DFT results

CePd2In [P63/mmc] was studied in GGA-PBEsol, where its N(E) within ~0.4 eV of E$_F$ equals 2.527 states/eV per atom, its DOS spin polarization near E$_F$ equals 40.56 % and its largest atomic spin magnetic moment equals 0.476 Bohr magnetons. Experiment gives it an ordered moment of 0.11 μB (for Ce, In NMR and NQR in the antiferromagnetic state). tetragonal ordered In$_{0.5}$Ga$_{0.5}$Sb(110) [#122] (13.4 Å film) was studied in MS-PBEl, where its VBM depth below vacuum equals 4.48 eV. Within r²SCAN, a neutral interstitial Cu atom in tetragonal Sn$_4$MnTe$_5$ [#79] (30-atom cell) (remark: not the ground state; doubtful: the moment doesn't fit the electron count, so bands are partly filled on this k-mesh) is found to have a calculated occupied-unoccupied gap of 0.000 eV. Within HSE12+SOC, the (11-20) surface of Ge5S2Se2Te [R3m] (7.8 Å film) is found to have a calculated energy gap of 1.56 eV. orthorhombic In$_3$N$_2$P(100) [#44] (7.4 Å film) was studied in GGA-PBEsol, where its specific surface energy equals 0.93 J/m2. Within PBEsol+D3, a 2D sheet of rhombohedral BiSbSeTe$_2$ [#166] (1 layer) (remark: doubtful) is found to have a VBM depth below vacuum of 5.16 eV. tetragonal GaPdY$_2$(110) [#123] (7.4 Å film) was studied in HISS (remark: doubtful), where its N(E) within ~0.2 eV of E$_F$ equals 0.694 states/eV per atom. The (110) surface of HfV2WN2 [P4mm] (8.7 Å film) was studied in GGA-PBEsol, where its work function equals 3.83 eV.